- As2In3P in P3m1, uniaxial [0001] strain of +1%: PET-OMat-S (machine-learned potential) min. optical phonon freq. at Γ (imag. as negative) 40.50 1/cm
- AgGeY in P-62m, uniaxial [11-20] strain of -1%: DFT (PBEsol) mean atomic volume 20 Å^3/atom
- B2 RuAl in Pm-3m, -1.5% uniaxial strain along [001]: DFT (LDA) DOS within ~0.2 eV of EF 0.762 states/eV per atom, average electron speed at the Fermi level 5.738 10⁵ m/s, E_strain 2.332 meV atom⁻¹, uniaxial stress (+ tensile, − compressive) -3.799 GPa
- As2BGa in P-4m2: DFT (PBE) bulk modulus K 87 GPa
- GeMg2O6Si in R3: hybrid DFT (HSE06) theoretical minimum direct band gap 6.627 eV
- AlLuO6Sc2 in P-6m2: DFT (PBEsol) hole effective mass mh* harmonically averaged over directions 1.148 m_e
- N5Sc3Y2 in C2/m, (001) biaxial strain, ε = +0.75%: DFT (PBE) E_strain 1.551 meV atom⁻¹, mean in-plane normal stress in the tension-positive convention 2.914 GPa
- ZrSi2Ge3 in I-4m2: MACE-MPA-0 (machine-learned potential) mean atomic volume 24 Å^3/atom
- Ga3InTe4 in P3m1: PBE+D3(BJ) mean atomic volume 31 Å^3/atom
- Ruddlesden-Popper O4Sr2Zr, uniaxial [001] strain of -2.4%, laterally clamped: WC (remark: doubtful) me* 0.50 m_e
- HfSSe in P2/m, uniaxial [001] strain of +1%: PBE+D3(BJ) E_strain 0.835 meV atom⁻¹, uniaxial stress (+ tensile, − compressive) 1.228 GPa
- α-tin selenide, uniaxial [100] strain of +0.5%: hybrid DFT (HSE06) (remark: doubtful: the k-points may have missed a band edge, or a crossing of bands) theoretical Eg 1.0 eV [observed: unstrained SnSe (Pnma): band gap = 0.9 eV (indirect)]
- Cu2O2Sr in I41/amd, (001) biaxial strain, ε = +1.6%: GLLB-SC theoretical Eg 3.4 eV [observed: unstrained Cu2O2Sr (I41/amd): band gap = 3.3 eV (298 K)]
- GaFe3O6 in R3: SevenNet-0 (machine-learned potential) arithmetic mean of the Voigt and Reuss shear moduli 66.80 GPa, E_Hill 174.6 GPa, elastic modulus C11 254.5 GPa, elastic modulus C12 117.3 GPa, elastic modulus C13 95.24 GPa, elastic modulus C33 236.7 GPa
- zirconium silicate in P2/c: MACE-MPA-0 (machine-learned potential) mean atomic volume 12 Å^3/atom [observed: ZrSiO4 (I41/amd): volume = 10.93 Å³/atom (diffraction)]
- LiGaSiO4 in C2/m: DFT (PBEsol) formation energy -2.4 eV atom⁻¹
- alpha-chromium: MEAM (force field) bulk modulus K 191 GPa [observed: bulk modulus = 162 GPa (bcc, 298 K, from elastic constants)]
- hafnium disulfide, 2D slab: DFT (PBEsol) theoretical minimum direct band gap 1.989 eV
- AlGeSr in P-6m2: DFT (LDA) mean atomic volume 24 Å^3/atom
- Hf3N7Ti4 in R-3m, under an applied pressure of 16 GPa: AM05 DOS within ~0.4 eV of EF 0.347 states/eV per atom
- O6Pb2SbSc in I4/mmm: DFT (PBEsol) mean atomic volume 13 Å^3/atom
- GeO4Si in Cmmm, lattice fixed to that of SnSiO4: HSE06@PBE theoretical Eg 2.9 eV
- Mo3N2W in Imm2: rSCAN (remark: doubtful: it includes the strain energy of another functional's geometry) energy relative to the Pmm2 ordering -5.066 meV atom⁻¹
- Ag3In in P-6m2: DFT (PBE) (remark: doubtful) DOS within ~0.2 eV of EF 0.285 states/eV per atom, average electron speed at the Fermi level 9.481 10⁵ m/s